Pb₃HfNb₂O₉ [Cmmm, no. 65], [010] axis strained uniaxially by +2%; DFT (PBE); volume 14 Å³ per atom
TiBiFe₂O₆ [R3, no. 146]; revTPSS; density of states within about 0.2 eV of the Fermi level 0.693 states/eV per atom; largest spin moment on one atom 3.607 μB
MgSc₂S₄ (magnesium scandium sulfide) [Fd3̄m, no. 227], initialized in the I41/amd phase; hybrid DFT (HSE06); computed band gap 2.6 eV [experiment: band gap 3.0 eV (powder, 300 K, optical)]
hexagonal BaVS3 [P63/mmc]; DFT (PBE); density of states within about 0.2 eV of the Fermi level 0.670 states/eV per atom; spin polarisation near the Fermi level 81.71 %; largest spin moment on one atom 0.781 μB